Task: estimate the HSE06 result for MoB-type tungsten monoboride.
Answer: C<sub>33</sub> 639 GPa, C<sub>44</sub> 252 GPa and C<sub>66</sub> 280 GPa

Task: estimate the BEEF-vdW result for AsI3 (space group R-3).
Answer: computed band gap 2.2 eV
In experiments on it, the band gap is 2.31 eV (90 K, indirect, optical absorption).

Q: What does HSEsol give for orthorhombic Ba<sub>3</sub>GeS<sub>5</sub> (space group Pnma, #62)?
A: The lattice constant a is 11.900 Å, the cell length b is 9.493 Å and the lattice parameter c is 8.543 Å.
Experiment gives it a = 12.053, b = 9.55, c = 8.598 Å (296 K, diffraction, on the paper's own axes).

Q: What does r2SCAN+D3 give for K2Hg3Sn2S8 (space group Aea2)?
A: The ΔE<sub>f</sub> is -0.7 eV/atom.

Q: What does optB86b-vdW give for aragonite-type strontium carbonate?
A: The ΔE<sub>f</sub> is -2.4 eV/atom.
Measurements on it find a formation enthalpy of -1218.4 kJ/mol (298 K).

Task: estimate the PBEsol result for orthorhombic Cs<sub>2</sub>AgVS<sub>4</sub> (space group Fddd, #70).
Answer: lattice constant a 5.721 Å, cell length b 13.948 Å and lattice parameter c 23.972 Å
When it is measured, a = 5.846, b = 13.943, c = 24.241 Å (diffraction, on the paper's own axes).

Q: What does HSE06 give for monoclinic HgSb<sub>4</sub>S<sub>8</sub> (space group C2/c, #15)?
A: The ΔE<sub>f</sub> is -0.2 eV/atom.

Q: What does r2SCAN+D3 give for skutterudite rhodium triantimonide?
A: The C<sub>33</sub> is 202 GPa, the C<sub>44</sub> is 53.7 GPa and the C<sub>66</sub> is 53.7 GPa.

Task: estimate the HSE06, corrected for spin-orbit coupling result for chalcostibite copper antimony disulfide (space group Pnma, #62).
Answer: computed band gap 1.6 eV
Experiment gives CuSbS2 (Pnma) a band gap of 1.4 eV (powder, diffuse reflectance).

Task: estimate the LC-ωPBE result for monoclinic RbPb<sub>2</sub>Cl<sub>5</sub> (space group P2<sub>1</sub>/c, #14) (cell and ions relaxed in r2SCAN+rVV10).
Answer: computed smallest direct gap 9.59 eV
Measurements on RbPb2Cl5 (P21/c) find a band gap of 4.83 eV (monoclinic).

Q: What does PBEsol give for fluorite CdF2 (space group Fm-3m) (on the r2SCAN structure) (remark: on the structure from r²SCAN)?
A: The high-frequency dielectric constant is 2.91.
In experiments on it, the electronic permittivity is 2.4 (fluorite, 80 K).

Task: estimate the LDA result for α-aluminum oxyhydroxide.
Answer: polycrystalline shear modulus G 130 GPa, polycrystalline Young's modulus E 314 GPa, Poisson coefficient ν in the isotropic approximation 0.207, C<sub>11</sub> 382 GPa, C<sub>12</sub> 99.8 GPa and C<sub>13</sub> 98.2 GPa
Experimentally, it has a shear modulus of 117.2 GPa (by Brillouin spectroscopy, on a single crystal).